Simulation summary

We ran r2SCAN+rVV10 on vacancy-ordered double perovskite Br$_6$Cs$_2$Pt and found that its volume is 33.0 Å³/atom. When V2FeOs (space group Fm-3m) is calculated with r2SCAN, the volume is 13.0 Å³/atom. When Zr2MoRe3 (space group P63/mmc) is calculated with PBE, the volume is 17.8 Å³/atom. When double perovskite Ba$_2$MnO$_6$W (space group Fm$\bar{3}$m, #225) is calculated with r2SCAN+rVV10, the volume is 13.7 Å³/atom. When CaO$_6$ThY$_2$ (space group P$\bar{3}$m1, #164) is calculated with HSE06, the volume is 14.1 Å³/atom. When marcasite-type OsSb$_2$ is calculated with PBE, the volume is 22.1 Å³/atom. Measurements on it find a volume of 20.95 Å³/atom (diffraction). When K$_2$N$_4$WZr (space group I$\bar{4}$, #82) is calculated with r2SCAN, the volume is 18.6 Å³/atom. When CaMgO$_4$Si olivine is calculated with HSE06, the volume is 12.2 Å³/atom. In the lab, it shows a volume of 12.24 Å³/atom (diffraction). We ran r2SCAN+rVV10 on BaHfSe$_3$ (space group Cmcm, #63) and found that its volume is 27.0 Å³/atom. When ILaO (space group P4/nmm, #129) is calculated with HSE06+D3, the volume is 24.7 Å³/atom. As measured, it has a volume of 26.12 Å³/atom (diffraction). When BHfO$_6$Ta (space group P2$_1$, #4) is calculated with PBE, the volume is 11.9 Å³/atom. We ran r2SCAN on AsNbRu (space group Pnma, #62) (spin-restricted) and found that its volume is 15.3 Å³/atom.